DFT results

monoclinic ordered Ge0.4Si0.6 (Cm); DFT-PBEsol; cell length a 12.97 Å; lattice parameter b 3.914 Å; lattice parameter c 9.583 Å; D_calc 3.601 g cm⁻³; average distance from each atom to its closest neighbor 2.374 Å; cell angle beta (conventional cell) 119.5 deg
PtSO (R3m); PBE+D3(BJ); calculated energy band gap 1.1 eV
La2ScInO6 (P21/c), +2.4% biaxial strain in the (001) plane, other dimensions held; vdW-DF-C09; calculated min. direct gap 4.042 eV
monoclinic Cd3GeIn2O8 (Cm), (001)-plane biaxial strain: +2.25%; DFT-PBE; energy difference ΔE with respect to the unstrained lattice 4.934 meV/atom; average in-plane stress (σxx + σyy)/2 (tensile > 0) 2.292 GPa
hexagonal ordered W0.5Mo0.5S2 (P-6m2); rev-vdW-DF2; frequency of the lowest Γ-point optical mode (negative values denote imaginary frequencies) 28.73 1/cm
tetragonal Co2NiPt (I4/mmm); DFT-PBE; calculated energy band gap 0.0 eV
B2 MnNi (Pm-3m), -4.5% strain along [111], no Poisson relaxation; revPBE; magnetization M 2.2 μB per atom
orthorhombic O9ReW2 (Cmmm); DFT-PBE (remark: doubtful); D(E) averaged from about 0.4 eV below to about 0.4 eV above EF 0.155 states/eV per atom
hexagonal ordered Si0.5Ge0.5 (P-6m2), (10-10)-plane biaxial strain: -1%; Tersoff (force field) (remark: without LO-TO splitting); highest optical phonon frequency at Γ 515 1/cm; vs measured: Si0.5Ge0.5 (diamond-type random alloy, Fd-3m): highest zone-centre phonon 490 cm⁻¹ (film, 300 K, Raman scattering)
orthorhombic MoSi6W2 (C222); HSEsol; calculated min. direct gap 0.989 eV
trigonal LaS3Y (P3m1), +3.6% strain along [0001], no Poisson relaxation; PET-OMAD-S (machine-learned potential); energy difference ΔE with respect to the unstrained lattice 7.130 meV/atom; uniaxial stress (+ tensile, − compressive) 2.471 GPa
trigonal MoS3TeW (P3m1), (0001)-plane biaxial strain: +3%; PBE+D3(BJ); frequency of the lowest Γ-point optical mode (negative values denote imaginary frequencies) 32.14 1/cm
hexagonal CrSi2 (P6422); DFT (LDA); volume per atom 11 Å^3/atom; vs measured: volume 12.02 Å³/atom (diffraction)
tetragonal Ba2O6PbSn (P4/mmm); DFT-r2SCAN; D_calc 7.740 g cm⁻³; average distance from each atom to its closest neighbor 2.252 Å; cell length a 4.210 Å; lattice parameter c 8.433 Å; ⟨d⟩ from the Sn site to its 6 NNs 2.082 Å
monoclinic CoLuSc2Si3 (C2/m); DFT-PBE; magnetization M 0.0 μB per atom
orthorhombic HfO8SiSn2 (Cmm2); SevenNet-l3i5+D3(BJ) (machine-learned potential); G_VRH 106.5 GPa; E_VRH 274.4 GPa; VRH Poisson's ratio 0.288; aggregate compressional wave velocity VP 7.129 km/s; polycrystalline transverse sound velocity 3.887 km/s; Debye temperature from elastic constants 576.4 K
tetragonal F8LaMn2Na (I422); DFT-r2SCAN; magnetization M 0.0 μB per atom
monoclinic Cu7InO4 (C2/m); MACE-MPA-0 (machine-learned potential); bulk modulus B0 66 GPa
cubic perovskite NaO3Ta, uniaxial strain ∥ [001]: -3%; DFT-PBE; volume per atom 12 Å^3/atom; vs measured: unstrained NaO3Ta (Pm-3m): volume 12.15 Å³/atom (diffraction)
orthorhombic O2Ti (Pnma), (001)-plane biaxial strain: -4.5%; GLLB-SC; calculated energy band gap 5.3 eV; vs measured: O2Ti (TiO2(B)): band gap 3.0 eV (n-type)
FeGa (Pm-3m); DFT-r2SCAN (remark: doubtful; without LO-TO splitting); highest optical phonon frequency at Γ 243 1/cm
tetragonal Fe2GaPbPr (I4mm); SevenNet-l3i5 (machine-learned potential) (remark: not the ground state); volume per atom 20 Å^3/atom
trigonal Ca3P2 (P-3m1), uniaxial strain ∥ [11-20]: -2%; GLLB-SC; average electron effective mass 0.70 m_0
rhombohedral FLaO; HSE03; calculated min. direct gap 5.650 eV